Compound & Space group & Functional & Result & measured \\
\hline
Sr2Mn2O5 & Pbam & r2SCAN+U shifted to the HSE06 gap & refractive index at long wavelengths 2.18; electronic permittivity 4.77; refractive index at 589 nm 2.30; birefringence at long wavelengths 0.031; birefringence at 589 nm 0.070; Abbe number 12 & - \\
triclinic C$_{17}$H$_{15}$BrO$_{4}$ & P$\bar{1}$ & r2SCAN+rVV10 shifted to the HSE06 gap & refractive index at long wavelengths 1.73; electronic permittivity 3.01; refractive index at 589 nm 1.78; birefringence at long wavelengths 0.262; birefringence at 589 nm 0.300; Abbe number 24 & - \\
monoclinic Ca$_{2}$TiWO$_{6}$ & P2$_{1}$/c & r2SCAN+U shifted to the HSE06 gap & refractive index at long wavelengths 2.67; electronic permittivity 7.14; refractive index at 589 nm 1.08; birefringence at long wavelengths 0.109; birefringence at 589 nm 0.815; onset of direct absorption at 1 per μm 1.21 eV & - \\
rhombohedral BaNb(BO$_{3}$)$_{2}$ & R$\bar{3}$ & r2SCAN shifted to the HSE06 gap & refractive index at long wavelengths 1.91; electronic permittivity 3.63; refractive index at 589 nm 2.36; birefringence at long wavelengths 0.202; birefringence at 589 nm 1.054; onset of direct absorption at 1 per μm 1.99 eV & - \\
tetragonal C$_{4}$H$_{12}$BrN & P4/nmm & r2SCAN+rVV10 shifted to the HSE06 gap & refractive index at long wavelengths 1.65; electronic permittivity 2.72; refractive index at 589 nm 1.67; birefringence at long wavelengths 0.001; birefringence at 589 nm 0.002; Abbe number 46 & - \\
C10H12N4O & P2/c & r2SCAN+rVV10 shifted to the HSE06 gap & refractive index at long wavelengths 2.02; electronic permittivity 4.07; refractive index at 589 nm 2.33; birefringence at long wavelengths 0.882; birefringence at 589 nm 1.398; onset of direct absorption at 1 per μm 2.47 eV & - \\
monoclinic Na$_{3}$TbTm$_{2}$Te$_{6}$ & C2/m & r2SCAN+rVV10 shifted to the HSE06 gap & refractive index at long wavelengths 2.61; electronic permittivity 6.80; refractive index at 589 nm 2.91; birefringence at long wavelengths 0.173; birefringence at 589 nm 0.305; onset of direct absorption at 1 per μm 2.95 eV & - \\
monoclinic K$_{2}$CdZn$_{2}$S$_{4}$ & C2/m & r2SCAN shifted to the HSE06 gap & refractive index at long wavelengths 2.16; electronic permittivity 4.67; refractive index at 589 nm 2.25; birefringence at long wavelengths 0.072; birefringence at 589 nm 0.086; Abbe number 17 & - \\
tetragonal BeGeSb$_{2}$ & I$\bar{4}$2d & r2SCAN+rVV10 shifted to the HSE06 gap & refractive index at long wavelengths 3.64; electronic permittivity 13.2; refractive index at 589 nm 4.57; birefringence at long wavelengths 0.077; birefringence at 589 nm 0.444; onset of direct absorption at 1 per μm 1.70 eV & - \\
monoclinic C$_{16}$H$_{8}$Br$_{2}$N$_{2}$ & Cc & r2SCAN+rVV10 shifted to the HSE06 gap & refractive index at long wavelengths 2.01; electronic permittivity 4.03; refractive index at 589 nm 2.20; birefringence at long wavelengths 0.743; birefringence at 589 nm 1.044; Abbe number 4.5 & - \\
rhombohedral CsBe$_{2}$(BO$_{3}$)F$_{2}$ & R32 & r2SCAN shifted to the HSE06 gap & refractive index at long wavelengths 1.50; electronic permittivity 2.24; refractive index at 589 nm 1.51; birefringence at long wavelengths 0.038; birefringence at 589 nm 0.039; Abbe number 92 & size of the birefringence 0.064 (at 400 nm) \\
rhombohedral NaTlAl$_{2}$Cl$_{8}$ & R$\bar{3}$ & r2SCAN shifted to the HSE06 gap with spin–orbit coupling & refractive index at long wavelengths 1.72; electronic permittivity 2.97; refractive index at 589 nm 1.75; birefringence at long wavelengths 0.003; birefringence at 589 nm 0.004; Abbe number 39 & - \\
triclinic C$_{12}$H$_{10}$Cl$_{2}$N$_{2}$O$_{4}$Pd & P$\bar{1}$ & r2SCAN+rVV10 shifted to the HSE06 gap & refractive index at long wavelengths 1.86; electronic permittivity 3.46; refractive index at 589 nm 1.92; birefringence at long wavelengths 0.379; birefringence at 589 nm 0.439; Abbe number 17 & - \\
orthorhombic K$_{2}$ZrAs$_{2}$ & Ibam & r2SCAN+rVV10 shifted to the HSE06 gap & refractive index at long wavelengths 2.58; electronic permittivity 6.67; refractive index at 589 nm 2.33; birefringence at long wavelengths 0.771; birefringence at 589 nm 0.685; onset of direct absorption at 1 per μm 1.47 eV & - \\
AuIrS2 & P63/mmc & r2SCAN shifted to the HSE06 gap & refractive index at long wavelengths 3.12; electronic permittivity 9.75; refractive index at 589 nm 3.55; birefringence at long wavelengths 0.157; birefringence at 589 nm 0.442; onset of direct absorption at 1 per μm 2.42 eV & - \\
orthorhombic Tl$_{2}$FeSnF$_{6}$ & Pmmn & r2SCAN+U shifted to the HSE06 gap & refractive index at long wavelengths 1.85; electronic permittivity 3.42; refractive index at 589 nm 1.91; birefringence at long wavelengths 0.081; birefringence at 589 nm 0.103; onset of direct absorption at 1 per μm 3.80 eV & - \\
Ag2AlAsSe4 & I-4 & r2SCAN+rVV10 shifted to the HSE06 gap & refractive index at long wavelengths 2.99; electronic permittivity 8.95; refractive index at 589 nm 3.94; birefringence at long wavelengths 0.050; birefringence at 589 nm 0.354; onset of direct absorption at 1 per μm 1.80 eV & - \\
rhombohedral SrBi$_{2}$Se$_{4}$ & R$\bar{3}$m & r2SCAN+rVV10 shifted to the HSE06 gap & refractive index at long wavelengths 3.27; electronic permittivity 10.7; refractive index at 589 nm 4.05; birefringence at long wavelengths 0.222; birefringence at 589 nm 0.567; onset of direct absorption at 1 per μm 1.70 eV & - \\
trigonal LiGaHfBr$_{6}$ & P$\bar{3}$1c & r2SCAN+rVV10 shifted to the HSE06 gap & refractive index at long wavelengths 2.09; electronic permittivity 4.39; refractive index at 589 nm 2.21; birefringence at long wavelengths 0.026; birefringence at 589 nm 0.041; Abbe number 11 & - \\
CeAg2CuCl8 & P-1 & r2SCAN+rVV10 shifted to the HSE06 gap & refractive index at long wavelengths 2.41; electronic permittivity 5.80; refractive index at 589 nm 2.17; birefringence at long wavelengths 0.604; birefringence at 589 nm 0.944; onset of direct absorption at 1 per μm 1.61 eV & - \\
monoclinic K$_{2}$YBiTe$_{4}$ & P2/m & r2SCAN shifted to the HSE06 gap with spin–orbit coupling & refractive index at long wavelengths 2.98; electronic permittivity 8.89; refractive index at 589 nm 3.85; birefringence at long wavelengths 0.400; birefringence at 589 nm 1.023; onset of direct absorption at 1 per μm 1.57 eV & - \\
monoclinic Rb$_{3}$TaH$_{8}$ & C2/c & r2SCAN shifted to the HSE06 gap & refractive index at long wavelengths 1.73; electronic permittivity 2.98; refractive index at 589 nm 1.76; birefringence at long wavelengths 0.004; birefringence at 589 nm 0.009; Abbe number 27 & - \\
cubic Cs$_{2}$PbCdBr$_{6}$ & Fm$\bar{3}$m & r2SCAN+rVV10 shifted to the HSE06 gap & refractive index at long wavelengths 1.98; electronic permittivity 3.92; refractive index at 589 nm 2.08; Abbe number 12; onset of direct absorption at 1 per μm 3.49 eV; calculated onset above band gap 0.88 eV & - \\
monoclinic Tl$_{2}$Cu(CO$_{3}$)$_{2}$ & P2$_{1}$/c & r2SCAN shifted to the HSE06 gap & refractive index at long wavelengths 1.92; electronic permittivity 3.69; refractive index at 589 nm 1.98; birefringence at long wavelengths 0.049; birefringence at 589 nm 0.058; Abbe number 19 & - \\